Formula, Symmetry, Case, Functional, Remark, Result, expt.
MnPd5As, P4/mmm, "Si substituting for As, 1 in 4", r2SCAN+rVV10, -, density of states within about 0.4 eV of the Fermi level 0.324 states/eV per atom; spin polarisation near the Fermi level 22.80 %; net spin moment of the cell 17.97 μB; largest spin moment on one atom 4.305 μB, -
orthorhombic AlIn₂As₃, Cmc2₁, -, r²SCAN, -, longitudinal speed of sound in a polycrystal 4.617 km/s; transverse speed of sound in a polycrystal 2.560 km/s; elastic Debye temperature 285.1 K, -
tetragonal Pd₁₄InSb, P4/mmm, "neutral antimony antisite on the palladium site (site 2 of 5), simulation box of 32 atoms", GGA-PBEsol, -, density of states within about 0.4 eV of the Fermi level 0.907 states/eV per atom, -
C54 TiSi₂, -, -, r2SCAN-L, -, density of states within about 0.4 eV of the Fermi level 0.359 states/eV per atom, -
orthorhombic AuCu₄, Immm, "neutral copper vacancy (next to 4 Au and 8 Cu), 35-atom supercell, Cu-rich conditions", r2SCAN+SOC, doubtful: it includes the strain energy of another functional's geometry, formation energy 0.8 eV, -
La2Zn4Al3Si, P-4m2, -, M06-SX, -, density of states within about 0.4 eV of the Fermi level 0.208 states/eV per atom, -
CoPt3Ni2Al6, C2/m, "Ga substituting for Al (next to 2 Co, 2 Ni and 4 Pt), 1 in 12", HSE, not the ground state, density of states within about 0.4 eV of the Fermi level 0.243 states/eV per atom; spin polarisation near the Fermi level -1.59 %; net spin moment of the cell 3.587 μB; largest spin moment on one atom 1.743 μB, -
trigonal Sc₃AgAl₃Ge₂, P31m, -, SOGGA, -, density of states within about 0.4 eV of the Fermi level 0.491 states/eV per atom, -
FeSi2, P4/mmm, "Sc substituting for Fe, 12.5% Sc", GGA-PBEsol, -, lattice constant a 2.713 Å; lattice constant c 5.218 Å; mean distance from the doped site to its 8 nearest neighbours 2.553 Å; change in volume per atom 4.981 %, -
Ir₂Ni, -, "(001)-oriented film, parent-cubic {110} orientation, thickness of about 12 Å, with replacement of the outermost iridium by palladium", LDA, -, work function 4.6 eV, -
trigonal ordered Hf₀.₈Zr₀.₂SSe, P3m1, -, r2SCAN+D3(BJ), -, lattice constant a 3.697 Å; lattice constant c 30.21 Å, -
(110) orthorhombic LaSO surface, Cmce, film 8.0 angstroms in thickness, r²SCAN, -, theoretical smallest direct gap 2.419 eV, -
tetragonal SrRh₂SiGe, P4/nmm, -, GGA-PBEsol, without LO-TO splitting, highest zone-center phonon 378 cm⁻¹, -
monoclinic ZrFe₅Ga₇, C2, "neutral gallium vacancy (next to 4 Fe and 6 Ga), 26-site supercell, all Δμ = 0 relative to the elemental phases", HSE, doubtful: it includes the strain energy of another functional's geometry, formation energy 1.1 eV, -
(110) tetragonal NbMoCr₂C₂ surface, P4mm, film 6.5 angstroms in thickness, r²SCAN, -, work function 4.4 eV, -
orthorhombic ordered Rb₀.₅Li₀.₅HBr₂, I222, -, TASK, doubtful, hole mass (harmonic mean over directions) 1.264 m_e, -
Sc3HfPt12, P4/mmm, "neutral Pt vacancy (site 1 of 5), 32-atom cell, from the pure elements", r²SCAN, -, formation energy 2.3 eV, -
MgLa2YO, P4/mmm, "neutral Y-on-La antisite, 30-atom cell, from the pure elements", HSE, doubtful: it includes the strain energy of another functional's geometry, formation energy 0.1 eV, -
Tb2Fe2CSi2, C2/m, -, GGA-PBEsol, -, density of states within about 0.2 eV of the Fermi level 1.981 states/eV per atom; spin polarisation near the Fermi level -76.25 %; largest spin moment on one atom 5.910 μB, -
MgTe, R-3m, "sheet, 2 layers", HSE06+D3, -, theoretical band gap 3.4 eV, bulk MgTe (phase not stated): band gap = 3.49 eV
rhombohedral LaCuO₃, R3̄c, "sodium incorporated on the copper sublattice, sublattice concentration 1/8", r²SCAN, -, lattice constant a 5.519 Å; lattice constant c 13.21 Å; mean distance from the doped site to its 6 nearest neighbours 2.118 Å; change in volume per atom 1.466 %, -
Sr2RhAgN, P4/mmm, -, MACE-MPA-0 (machine-learned potential), -, shear modulus (Hill average) 25.69 GPa; Young's modulus (Hill average) 65.58 GPa; elastic constant C11 80.34 GPa; elastic constant C12 7.50 GPa; elastic constant C13 32.98 GPa; elastic constant C33 184.0 GPa, -
zinc-blende ScN, F-43m, -, HSE, -, volume 14 Å³ per atom, ScN (Fm-3m): volume = 10.94 Å³/atom (diffraction)
(112̄0) rhombohedral Ba₂AuCu surface, R3m, film 6.8 angstroms in thickness, r²SCAN, -, surface energy 0.5 J/m², -